| Compound | Symmetry | System | experiment | Method | Remark | Result |
|---|---|---|---|---|---|---|
| alane | Pnnm, orthorhombic | - | AlH3 (R-3c): optical gap = 3.72 eV (powder, UV-vis diffuse reflectance absorption edge) | DFT (PBE) | - | computed largest E_g near the Fermi energy 3.163 eV; computed gap between the highest occupied and lowest unoccupied levels 3.163 eV |
| InAlPSb | Pmm2 | - | - | HSE06@PBE | - | computed largest E_g near the Fermi energy 0.954 eV; computed gap between the highest occupied and lowest unoccupied levels 0.954 eV |
| ordered Sn0.2Si0.8C | I-4m2, tetragonal | - | - | r2SCAN meta-GGA | - | computed largest E_g near the Fermi energy 1.442 eV; computed gap between the highest occupied and lowest unoccupied levels 1.442 eV |
| Ag4OS | P-43m, cubic | N-for-O substitution (N_{O}), substitution level 1/4 | - | DFT (PBEsol) | - | computed largest E_g near the Fermi energy 0.758 eV; computed gap between the highest occupied and lowest unoccupied levels 0.000 eV |
| Mg2Cd3Te5 | Cm | Ga substituting for Cd (site 2 of 3), 1 in 9 | Cd0.6Mg0.4Te (alloy, F-43m): band gap = 2.35 eV (film, 5 K) | DFT (PBEsol) | - | computed largest E_g near the Fermi energy 0.747 eV; computed gap between the highest occupied and lowest unoccupied levels 0.000 eV |
| monoclinic ZrO2 | P21/c | neutral O vacancy (4-fold site), 24-atom cell | undoped ZrO2 (monoclinic, P21/c): band gap = 5.83 eV (direct) | PBE0@PBE | - | computed largest E_g near the Fermi energy 3.208 eV; computed gap between the highest occupied and lowest unoccupied levels 2.680 eV |
| Sn3S2Se4 | P-3m1, trigonal | - | - | rev-vdW-DF2 | - | computed largest E_g near the Fermi energy 0.471 eV; computed gap between the highest occupied and lowest unoccupied levels 0.471 eV |
| ordered Ge0.125Si0.875 | P-43m, cubic | neutral interstitial Si (Si_{i}), simulation box of 32 atoms | - | HSE06 hybrid DFT | doubtful: the moment doesn't fit the electron count, so bands are partly filled on this k-mesh | computed largest E_g near the Fermi energy 0.853 eV; computed gap between the highest occupied and lowest unoccupied levels 0.000 eV; total magnetic moment per cell 0.727 μ_B; largest single-site spin moment (m_max) 0.056 μ_B |